Computed values

## VOCl in Pmmn, sheet, 2 layers
r2SCAN+rVV10 results
largest on-site spin moment: 1.862 μB

## Y2Au3AgGa4 in P-4m2
r²SCAN results
lattice parameter a: 4.257 angstrom
lattice parameter c: 10.78 angstrom

## Fe5Si (11-20) surface in P-3m1, 7.9 Å film
PBEsol results
net spin moment: 1.74 μB/atom

## Sr3SiCl2 in C2/m, Te(Cl), 1 in 10
r2SCAN+SOC results
substitution energy E_sub: 0.76 eV

## Ti3B3N (001) surface in Cmcm, 7.5 Å film
HSE06 results
calculated Eg: 0.00 eV

## Pt3Al in P4/mbm, Co substituting for Al, 1 in 8
PBEsol results
substitution energy E_sub: 3.16 eV

## W3Rh5 in Amm2, neutral Rh(W) (site 3 of 3), 32-atom cell
r²SCAN results
electronic DOS in a window of about ±0.4 eV centered on the Fermi energy: 0.742 states/eV per atom

## FeTa2S6 in C2/m
r²SCAN results
electronic DOS in a window of about ±0.4 eV centered on the Fermi energy: 0.185 states/eV per atom
spin polarisation near the Fermi level: -22.26 %
largest on-site spin moment: 2.456 μB

## KAuCl2 (11-20) surface in P6_3/mmc, 9.9 Å film
PET-OMAD-S (machine-learned potential) results
specific surface energy: 0.08 J/m²

## ordered Hf0.5Zr0.5TaTe4 in P-3m1, S(Te) (site 1 of 4), 1 in 24
r2SCAN+D3(BJ) results
electronic DOS in a window of about ±0.4 eV centered on the Fermi energy: 0.447 states/eV per atom

## Fe4NiAl5 (110) surface in P4/mmm, 8.1 Å film
PBEsol results
net spin moment: 0.51 μB/atom

## Nb2W2S5Te3 in P3m1
r2SCAN+D3(BJ) results
lattice parameter a: 3.371 angstrom
lattice parameter c: 26.01 angstrom

## La8SnBi3Te4 in R-3m, neutral La vacancy (next to 3 Bi and 3 Te), 32-atom cell
r2SCAN+rVV10 results
electronic DOS in a window of about ±0.4 eV centered on the Fermi energy: 0.291 states/eV per atom

## Si2C3 in Cm, neutral V(Si) (site 4 of 4), 50-atom cell
HSE12 results
calculated max. energy gap near EF: 0.912 eV
calculated E_LUMO − E_HOMO: 0.912 eV
total magnetization of the cell: 2 μB
largest on-site spin moment: 0.386 μB

## HgSnBi2 (11-20) surface in R-3m, 6.6 Å film
HSE06 results
calculated Eg: 0.00 eV

## Rb2PuO2Cl4 in C2/m
HSE06 results
calculated E_LUMO − E_HOMO: 2.829 eV
largest on-site spin moment: 2.252 μB

## beta-CuCNS in P6_3mc, Se(C), 1 in 8
HISS results
calculated max. energy gap near EF: 1.753 eV
calculated E_LUMO − E_HOMO: 1.741 eV
experiment: undoped CuCNS (P63mc): band gap = 3.6 eV

## ordered In0.125Ga0.5Al0.375N in Pm
HSE06 results
lattice parameter a: 5.548 angstrom
lattice parameter b: 3.191 angstrom
lattice parameter c: 10.35 angstrom

## SrYAgSSe2 (110) surface in Cmcm, 3.9 Å film
r²SCAN results
calculated smallest valence-to-conduction band gap at the same k-point: 1.584 eV

## Rb3HCl2, film, in (11-20) orientation,, about 9 Å thick ({110} on the underlying cubic axes), with Cs for the outermost Rb
HSEsol results
calculated smallest valence-to-conduction band gap at the same k-point: 3.613 eV

## TaWMoP3 in Pmm2, neutral Ta(i), 48-atom cell, from the pure elements
SOGGA results
remark: doubtful: it includes the strain energy of another functional's geometry
ΔEf: 5.89 eV

## beta-SeO2 in Pmc2_1, substitutional vanadium on the selenium site (site 2 of 2), 1 in 8
r2SCAN+rVV10 results
mean dopant–neighbour distance over the 3 closest atoms: 1.821 angstrom
change in cell volume per atom: 2.769 %

## ZrCuGa (010) surface in Pnma, 6.2 Å film
r²SCAN results
electronic DOS in a window of about ±0.2 eV centered on the Fermi energy: 0.878 states/eV per atom

## W8Mo in I4/mmm, neutral V(W) (next to 2 Mo and 6 W), 27-atom cell
rev-vdW-DF2 results
electronic DOS in a window of about ±0.4 eV centered on the Fermi energy: 0.555 states/eV per atom